[PBEsol+U] HfGeZrTiO8 in P2: volume = 12.5 Å³ per atom
[PET-OMAD-S (machine-learned potential)] YLa in R3m: volume = 32.6 Å³ per atom
[DFT (r2SCAN)] AlScIn₄As₂N₄ in P3m1: volume = 18.1 Å³ per atom
[DFT (r2SCAN)] high-temperature tetragonal niobyl phosphate: volume = 12.1 Å³ per atom [observed: NbPO5 (P4/n): volume = 11.97 Å³/atom (diffraction)]
[DFT (PBEsol)] SnHfGeSi₃N₈ in Pm: volume = 12.8 Å³ per atom
[DFT (PBEsol)] Al₂InSrSb in P3m1: volume = 27.5 Å³ per atom
[DFT (PBE)] Au₃PtZrLu in Cm: volume = 19.3 Å³ per atom
[DFT (PBEsol)] WNi in P4/mmm: volume = 13.0 Å³ per atom
[DFT (PBEsol)] ZnCdO2 in P4/mmm: volume = 11.5 Å³ per atom
[PBE+D3(BJ)] Sn2S3Se in Pm: volume = 23.4 Å³ per atom
[EAM (force field)] NiPd in Pmmn: volume = 13.1 Å³ per atom
[DFT (PBEsol)] Li4SrP2 in R-3m: volume = 17.3 Å³ per atom